First-principles data

Within DFT-PBE, LuPdIn (P-62m) (+2% biaxial strain in the (0001) plane) is found to have a calculated bandgap energy of 0.00 eV.

Measurements on MnTe (P63/mmc) find a volume of 24.89 Å³/atom (diffraction). Within DFT (r2SCAN), α-MnTe (P63/mmc) is found to have an atomic volume of 24.5 Å³ per atom.

Hf4TiCN4 (R3m) (-4.5% biaxial strain parallel to (0001), zero out-of-plane strain) was studied in DFT-PBE, where its DOS near E_F (about ±0.2 eV) equals 0.272 states/eV per atom.

Within DFT-PBEsol, ordered Si0.5Ge0.3Sn0.2 (R3m) (ε_biax = -1.5% in the (0001) plane) is found to have a calculated bandgap energy of 0.00 eV.